Calculated properties

crystal, space group, case, method, remark, cell volume per atom [Å^3/atom], lab value
calcium cadmium sulfide CaCd2S3, "C2/m, no. 12", -, HSE12, -, 21, -
Cr8Co intermetallic, "I4/mmm, no. 139", +2.4% uniaxial strain along [100], PBEsol, -, 11, -
LaLuO3, P3m1, +1.5% uniaxial strain along [11-20], PET-OMAD-S (machine-learned potential), doubtful: it relaxed to a cell whose proportions differ from the given one's by over 8%, 14, -
Co3PtNi2 intermetallic, "I41/amd, no. 141", +1.2% biaxial strain in the (001) plane, PET-OMat-S (machine-learned potential), -, 12, -
palladium germanide PdGe2, "Cmce, no. 64", +1.5% uniaxial strain along [001], r2SCAN, -, 17, -
strontium orthoplumbate (Sr2PbO4), "I4/mmm, no. 139", -, vdW-DF-C09, -, 16, Sr2PbO4 (Pbam): volume 15.47 Å³/atom (diffraction)
CoNi2Sn4 intermetallic, "R-3m, no. 166", -, MACE-MPA-0 (machine-learned potential), -, 19, -
cerium nitride (CeN), "Fm-3m, no. 225", -, LAK, -, 17, volume 15.73 Å³/atom (diffraction)
BeSe, P63/mmc, at 4 GPa, PBEsol, -, 14, -
cobalt zinc germanide Co6ZnGe, "P4/mmm, no. 123", spins ferromagnetic, HSE06, doubtful, 12, -
AgCd intermetallic, "Pm-3m, no. 221", +2.25% biaxial strain in the (001) plane, PBEsol, -, 18, unstrained AgCd (Pm-3m): volume 18.46 Å³/atom (diffraction)
wurtzite MgSe, P63mc, -, WC, -, 27, -
Hg6S4SeTe, "P3m1, no. 156", -2% uniaxial strain along [11-20], Stillinger-Weber (force field), -, 27, -
zinc selenide (ZnSe), "I4/m, no. 87", -, PET-OMAD-S (machine-learned potential), -, 27, ZnSe (F-43m): volume 22.76 Å³/atom (diffraction)
W2Au10Zn3Pd, Amm2, -0.5% biaxial strain in the (001) plane, PBEsol, -, 16, -
cesium potassium molybdenum bromide Cs2KMoBr6, "Fm-3m, no. 225", -, PBEsol, -, 36, -
barium lanthanum tantalum oxide Ba2LaTaO6, "R-3, no. 148", +0.75% uniaxial strain along [1-100], HSE06, -, 16, -
Au3TeF8, "C222, no. 21", -, PBEsol, -, 19, -
C18H4Br4N4S4, "P-1, no. 2", -, PET-OMat-S+D3(BJ) (machine-learned potential), -, 14, -
Fe2RhCo2NiGa2, P-4m2, -, HISS, -, 12, -
magnesium gallate (MgGa2O4), "Pnma, no. 62", -, r2SCAN, -, 9, -
Nb3In, Pm-3n, +1% biaxial strain in the (001) plane, PBEsol, -, 18, unstrained Nb3In (Pm-3n): volume 18.64 Å³/atom (diffraction)
AgCu5 intermetallic, "P-62m, no. 189", -, TM, -, 12, -
ScHfP, P4/nmm, -, PET-OMAD-S (machine-learned potential), -, 18, -
L10 PdHg, -, -, PBEsol, -, 17, volume 16.91 Å³/atom (diffraction)
lead cadmium zinc selenide PbCdZnSe3, "P3m1, no. 156", -, PBEsol, -, 29, -
AuTaH6, R-3m, -, r2SCAN, -, 7, -
Co6Pd2FeNi intermetallic, "Amm2, no. 38", -, EAM (force field), -, 12, -
Ti2Co2Cu2PbAl, P-4m2, -, SevenNet-l3i5 (machine-learned potential), -, 14, -
ruthenium hafnium carbide Ru2Hf2C3, "C2/m, no. 12", +1.5% uniaxial strain along [001], SevenNet-l3i5 (machine-learned potential), -, 13, -
PbGeTeO6, "P-6c2, no. 188", -, r2SCAN, -, 14, -
KRb3Li4Te4, P-1, -, PET-OMat-S+D3(BJ) (machine-learned potential), -, 30, -